DFT results

Task: estimate the PET-OMat-S (machine-learned potential) result for wurtzite zinc telluride in P6$_3$mc, hexagonal ([11$\bar{2}$0] axis strained uniaxially by -1.5%).
Answer: volume per atom 29 Å³ per atom
As measured, unstrained ZnTe (P63mc) has a volume of 27.59 Å³/atom (diffraction).

Q: What does SOGGA give for Zr$_3$ScV$_4$Ge$_4$ in I4mm, tetragonal?
A: The volume per atom is 16 Å³ per atom.

Task: estimate the DFT-PBEsol result for FrTl2NbS4 in I-42m (+1.6% uniaxial strain along [110]).
Answer: volume per atom 31 Å³ per atom

Task: estimate the TPSS result for β-strontium cyanamide.
Answer: volume per atom 18 Å³ per atom
Experimentally, it has a volume of 17.12 Å³/atom (293 K, diffraction).

Q: What does rev-vdW-DF2 give for NaCd$_2$GaS$_4$ in I$\bar{4}$2m, tetragonal?
A: The volume per atom is 25 Å³ per atom.

Q: What does r2SCAN+rVV10 give for Ni$_4$Ag in C2/m, monoclinic?
A: The volume per atom is 12 Å³ per atom.

Q: What does TPSS give for 6H-silicon carbide?
A: The volume per atom is 10 Å³ per atom.
Measurements on it find a volume of 10.36 Å³/atom (6-layer polytype, diffraction).

Q: What does GFN1-xTB (tight binding) give for ZrMoS4 in Pmmn (+2.4% uniaxial strain along [100]) (remark: doubtful: it relaxed to a cell whose proportions differ from the given one's by over 8%)?
A: The volume per atom is 20 Å³ per atom.